Simulation summary

formula & symmetry & case & theory & remark & result & measured \\
\hline
AuMg2Rh & P4/mmm & - & GGA-PBEsol & - & density 9.222 g/cm³; mean nearest-neighbour distance 2.745 Å; average distance between Rh and its 8 nearest neighbours 2.745 Å; average distance between Au and its 8 nearest neighbours 2.745 Å & - \\
Cd2ZnGe & F-43m & - & r²SCAN & doubtful: the cell is unstable against strain in DFT & elastic stiffness constant C11 47.80 GPa; elastic stiffness constant C12 73.55 GPa; elastic stiffness constant C44 -44.99 GPa & - \\
boron nitride (BN) & P-6m2 & - & PBEsol on HSE06 bands with spin–orbit coupling & - & orientation-averaged electron mobility at 300 K 35.34 cm²/(V s); basal-plane electron mobility at 300 K 50.90 cm²/(V s); c-axis electron mobility at 300 K 4.236 cm²/(V s); 300 K electron mobility averaged within the strain plane 50.90 cm²/(V s); electron mobility perpendicular to the strained plane at 300 K 4.236 cm²/(V s); isotropically averaged hole mobility (T = 300 K) 91.80 cm²/(V s) & BN (cubic, F-43m): electron mobility = 200 cm²/(V s) (300 K), hole mobility = 500 cm²/(V s) (300 K); BN (zincblende, F-43m): electron mobility = 200 cm²/(V s) (n-type, highest achieved, donor density 6e16 cm-3) \\
bcc tungsten & - & (111) biaxial strain, ε = -2% & DFT-LDA & - & cell volume per atom 15.2 Å³/atom & unstrained W (Im-3m): volume = 15.85 Å³/atom (diffraction) \\